Calculations on Zn₂STe in P3m1, no. 156 with GAM (remark: without LO-TO splitting) yield a highest optical phonon frequency at Γ of 299 1/cm.
Calculations on TiWCN in I41md with HSE (remark: without LO-TO splitting) yield a highest optical phonon frequency at Γ of 706 1/cm.
With PET-OMat-S+D3(BJ) (machine-learned potential), we obtain for nitrosyl fluoride (NOF) in P2₁2₁2₁, no. 19 (remark: without LO-TO splitting) a highest optical phonon frequency at Γ of 2004 1/cm.
Calculations on pentafluorophosphorane (PF₅) in P6₃/mmc, no. 194 (1 GPa) with HSE06+D3 (remark: without LO-TO splitting) yield a highest optical phonon frequency at Γ of 1012 1/cm.
Calculations on LiRuSb2O6 in R3 with SevenNet-l3i5 (machine-learned potential) (remark: doubtful: it relaxed to a cell whose proportions differ from the given one's by over 8%; without LO-TO splitting) yield a highest optical phonon frequency at Γ of 548 1/cm.
Calculations on aluminium diboride (AlB₂) in P6/mmm, no. 191 (-1% uniaxial strain parallel to [0001]) with MACE-MPA-0 (machine-learned potential) (remark: without LO-TO splitting) yield a highest optical phonon frequency at Γ of 633 1/cm. Measurements on unstrained AlB2 (hexagonal AlB2-type, P6/mmm) find a highest zone-centre phonon of 980 cm⁻¹ (Raman scattering).
With PET-OMAD-S (machine-learned potential), we obtain for In₄N₃As in Pmm2, no. 25 (remark: without LO-TO splitting) a highest optical phonon frequency at Γ of 525 1/cm.
With HSE, we obtain for RaMgPH in P3m1, no. 156 (biaxially strained by +1% in the (0001) plane, cell otherwise fixed) (remark: without LO-TO splitting) a highest optical phonon frequency at Γ of 1012 1/cm.
With GGA-PBEsol, we obtain for D023 Pd₃In (biaxially strained by +2% in the (100) plane, cell otherwise fixed) (remark: without LO-TO splitting) a highest optical phonon frequency at Γ of 188 1/cm.
With r²SCAN, we obtain for In₂GaN₂As in P3m1, no. 156 (lattice fixed to that of In₂AlN₂As) (remark: without LO-TO splitting) a highest optical phonon frequency at Γ of 629 1/cm.
With LDA, we obtain for PdSnIn2 in Cmmm (remark: doubtful: it relaxed to a cell whose proportions differ from the given one's by over 8%; without LO-TO splitting) a highest optical phonon frequency at Γ of 181 1/cm.
With GGA-PBEsol, we obtain for Ag₂Ga₂S₃Te in C2, no. 5 (-0.75% (010) biaxial strain) (remark: without LO-TO splitting) a highest optical phonon frequency at Γ of 340 1/cm.
With r²SCAN, we obtain for LaYBi₂ in R-3m, no. 166 (+1% (10-10) biaxial strain) (remark: without LO-TO splitting) a highest optical phonon frequency at Γ of 157 1/cm.
Calculations on Sn₂GeSe₃ in P3m1, no. 156 (-1.6% (11-20) biaxial strain) with MACE-MPA-0 (machine-learned potential) (remark: without LO-TO splitting) yield a highest optical phonon frequency at Γ of 168 1/cm.
Calculations on Ga₅N₂As₂Sb in R3m, no. 160 (+2% (0001) biaxial strain) with r²SCAN (remark: without LO-TO splitting) yield a highest optical phonon frequency at Γ of 630 1/cm.
Calculations on Sn₃Si₇ in I-4m2, no. 119 (-1.5% uniaxial strain parallel to [110]) with SevenNet-l3i5 (machine-learned potential) (remark: without LO-TO splitting) yield a highest optical phonon frequency at Γ of 433 1/cm.
With PET-OMat-S (machine-learned potential), we obtain for KAlSe₂ in R-3m, no. 166 (remark: without LO-TO splitting) a highest optical phonon frequency at Γ of 349 1/cm.
Calculations on strontium triarsenide (SrAs₃) in C2/m, no. 12 (lattice fixed to that of BaAs₃) with GGA-PBEsol (remark: without LO-TO splitting) yield a highest optical phonon frequency at Γ of 224 1/cm.
Calculations on PtO₂F₂ in P-1, no. 2 with r²SCAN+rVV10 (remark: without LO-TO splitting) yield a highest optical phonon frequency at Γ of 1035 1/cm.
With r²SCAN, we obtain for ScIn₂AlN₄ in C2/m, no. 12 (remark: without LO-TO splitting) a highest optical phonon frequency at Γ of 641 1/cm.
With r²SCAN, we obtain for Au₂HgSiS₃Te in Cm, no. 8 (+0.75% (001) biaxial strain) (remark: without LO-TO splitting) a highest optical phonon frequency at Γ of 507 1/cm.
With GFN1-xTB (tight binding), we obtain for rhombohedral dibismuth tritelluride in R-3m, no. 166 (uniaxially strained by +3% along [11-20], zero transverse strain) (remark: without LO-TO splitting) a highest optical phonon frequency at Γ of 171 1/cm. As measured, unstrained Bi2Te3 (R-3m) has a highest zone-centre phonon of 134 cm⁻¹ (single crystal, 298 K, A1g Raman mode, bulk, Raman spectroscopy).
With r²SCAN, we obtain for tricopper germanide (Cu₃Ge) in Pm-3m, no. 221 (remark: without LO-TO splitting) a highest optical phonon frequency at Γ of 221 1/cm.
With HISS, we obtain for MgCd₃O₄ in P-43m, no. 215 (remark: without LO-TO splitting) a highest optical phonon frequency at Γ of 520 1/cm.